First-principles data

LDA predicts that PbMoS2Se2 (Cm) has a calculated energy gap of 0.0 eV.
HSE03 gives titanium orthosilicate (Cmmm) a calculated energy gap of 2.4 eV.
HSE06@PBE gives Hf3SiO8 (Immm) (under uniaxial strain of +1.6% in the [010] direction, other dimensions fixed) a calculated energy gap of 4.6 eV.
GW (G0W0@PBE) predicts that Pb2F2ClBr (P4mm) (+3% [100] uniaxial strain) has a calculated energy gap of 4.2 eV.
LAK gives Ba2ZrSnO6 (Fm-3m) (at 1.5 GPa) a calculated energy gap of 5.3 eV. Measurements on BaZr0.5Sn0.5O3 (alloy, Pm-3m) at ambient pressure find a band gap of 4.2 eV (UV-vis diffuse reflectance at room temperature).
PBE0@PBE predicts that smithsonite (zinc(II) carbonate) (5 GPa) has a calculated energy gap of 6.8 eV.
HSEsol predicts that cubic PbTiO3 (Pm-3m) (started as Pm-3m) has a calculated energy gap of 2.6 eV.
optB88-vdW gives H2CoO2 (P-3m1) a calculated energy gap of 0.0 eV.
r²SCANh gives Ru2GaP (P2_1) (under uniaxial strain of -3% in the [001] direction, other dimensions fixed) (remark: doubtful: the step to a band edge, which was taken from another method's bands, may not hold here) a calculated energy gap of 0.5 eV.
PBE0@PBE gives PtPdS4 (P2_1/c) a calculated energy gap of 1.8 eV.
r²SCAN+rVV10 predicts that Y2Bi2AsCl (P3m1) has a calculated energy gap of 0.0 eV.
PBEsol predicts that Ba2H3NO6 (P-62m) (-1% [0001] uniaxial strain) has a calculated energy gap of 2.5 eV.
HSE06@PBE gives In2GaAlN4 (Pc) a calculated energy gap of 2.0 eV.
PBEsol gives PbSnSeTe (P4/mmm) (under +1.2% shear between [110] and [001]) a calculated energy gap of 0.0 eV.
GW (G0W0@PBE) predicts that caesium dichloroiodide (R-3m) (under +4.5% shear between [0001] and [1-100]) has a calculated energy gap of 4.4 eV.
PBEsol gives zirconium mononitride (P6_3/mmc) ((0001)-plane biaxial strain: +3%) a calculated energy gap of 0.0 eV. As measured, unstrained ZrN (Fm-3m) has a band gap of 0 eV (a metal, no gap).